Simulation summary

With DSH, we obtain for SrAl2O4 (P21) a calculated smallest direct gap of 8.272 eV. Experiment gives it a band gap of 6.5 eV.
With PBEsol, we obtain for tetragonal MgZn2S2Se (I-4m2) a lowest optical phonon at the zone centre (negative if imaginary) of 70.12 cm⁻¹, a mean electronic relative permittivity of 5.705 and a long-wavelength refractive index (mean over directions) of 2.389.